DFT results

InSnRbBr6 (P312) / HISS / electron effective mass m*: 0.82 m_0
CsGaSe2 (C2/c) / r²SCAN+SOC / calculated energy band gap: 2.95 eV
AlAgHg2S4 (I-42m) / r2SCAN / formation energy: -0.55 eV/atom
AgNaC2 (P4/mmm) / MACE-MPA-0 (machine-learned potential) / formation energy: 0.35 eV/atom
IrLiRb2F6 (Fm-3m) / PBEsol (remark: without LO-TO splitting) / maximum zone-center phonon frequency (no LO-TO splitting): 542 cm-1
Au3CaSr2Si6 (C2/m) / HSE06 (remark: without LO-TO splitting) / maximum zone-center phonon frequency (no LO-TO splitting): 326 cm-1
CuLaOS (P4/nmm) / r2SCAN (remark: without LO-TO splitting) / maximum zone-center phonon frequency (no LO-TO splitting): 469 cm-1
ordered PbS0.4Se0.6 (I4/mmm), +3% (001) biaxial strain / r2SCAN / volume per atom: 29.9 Å^3/atom
Mo2C (P-31m) / r2SCAN / volume per atom: 12.4 Å^3/atom
Ga5InTe3Se3 (Cm), -1% uniaxial deformation along [010] / PET-OMAD-S+D3(BJ) (machine-learned potential) (remark: without LO-TO splitting) / maximum zone-center phonon frequency (no LO-TO splitting): 288 cm-1
HfCo2Si2 (I4/mmm) / PET-OMat-S (machine-learned potential) / lowest zone-centre optic mode frequency (negative when imaginary): 132.2 cm-1
CuAgLaSc (F-43m) / HSE06 (remark: doubtful: it includes the strain energy of another functional's geometry) / formation energy: -0.16 eV/atom
Zn2Au5Ag (I4/mmm) / r2SCAN / average DOS within approximately ±0.2 eV of the Fermi level: 0.300 states/eV per atom
Be5Sc (P6/mmm) / LDA / average DOS within approximately ±0.2 eV of the Fermi level: 0.282 states/eV per atom
SnCuAu2 (R3m) / r²SCAN+D3(BJ)-ATM / average DOS within approximately ±0.2 eV of the Fermi level: 0.319 states/eV per atom / mean magnitude of the group velocity on the Fermi surface: 10.55 10⁵ m/s
AlCoIrZr (F-43m) / mBEEF / formation energy: -0.91 eV/atom
LaScSe2 (P4/mmm), on the lattice of YScSe2 / MS-B86bl / average DOS within approximately ±0.2 eV of the Fermi level: 0.597 states/eV per atom / mean magnitude of the group velocity on the Fermi surface: 6.225 10⁵ m/s
PtTe3 (P4/mmm) / PET-OMAD-S (machine-learned potential) (remark: without LO-TO splitting) / maximum zone-center phonon frequency (no LO-TO splitting): 203 cm-1
Zn3Au2Sc3 (P-62m) / PET-OMAD-S (machine-learned potential) / Voigt–Reuss–Hill shear modulus: 36.23 GPa / Young's modulus (Voigt–Reuss–Hill average): 95.91 GPa / C11: 130.0 GPa / C12: 69.20 GPa / C13: 74.94 GPa / C33: 117.7 GPa
1T-VSe2 (P-3m1) / LDA (VWN) / net spin moment: 0.00 μB/atom
PdWHf2 (P4/mmm), +4.5% uniaxial deformation along [110] / r2SCAN / avg. transverse strain εT: -1.332 %
GaScTe3 (Cmc21) / PET-OMat-S+D3(BJ) (machine-learned potential) / formation energy: -0.74 eV/atom
FeTa2 (P-3m1), pressurized to 2.5 GPa / PBEsol / average DOS within approximately ±0.2 eV of the Fermi level: 0.710 states/eV per atom
ZrSn2S4Se2 (Cm), +1.5% biaxial strain in the (010) plane, other dimensions held / HSE06+D3(BJ) / calculated energy band gap: 1.01 eV
Sn7Pd5 (I4mm), -1.5% uniaxial deformation along [100] / r2SCAN / lattice parameter c: 6.652 Å / D_calc: 8.984 g cm⁻³ / mean nearest-neighbour (NN) spacing: 2.682 Å / minimum first-shell coordination distance d_min of Pd: 2.567 Å / distance from palladium to the furthest atom in its first coordination sphere: 3.167 Å / avg. transverse strain εT: 0.558 %
Y2SiS (P4/mmm) / HSE06 / calculated energy band gap: 0.00 eV
In2CdGeSb2As2 (Fmm2) / SG4 / Voigt–Reuss–Hill shear modulus: 21.88 GPa / Young's modulus (Voigt–Reuss–Hill average): 57.41 GPa / highest Γ-point phonon frequency of the simulation cell: 234.7 cm-1 / formation energy referenced to the I-42m phases of CdIn2GeAs4 and CdIn2GeSb4: 21.15 meV atom⁻¹ / Hill-averaged Poisson ratio: 0.312 / longitudinal sound speed in the polycrystalline material: 3.754 km/s
Cs2LiScCl6 (P-3m1), on the lattice of Cs2LiAlCl6 / r2SCAN / static relative permittivity: 6.8
TiCu3S2Te2 (Cmm2) / PBEsol / volume per atom: 21.6 Å^3/atom
SiO2 (R32), at 20 GPa / OFR2 / volume per atom: 11.7 Å^3/atom; vs experimental value: SiO2 (P3121) at ambient pressure: volume 12.58 Å³/atom (diffraction)
Sn4Ge7Si (P3m1) / PBEsol (remark: without LO-TO splitting) / maximum zone-center phonon frequency (no LO-TO splitting): 351 cm-1
InCuMg2Se4 (I-42m) / PBEsol (remark: without LO-TO splitting) / maximum zone-center phonon frequency (no LO-TO splitting): 291 cm-1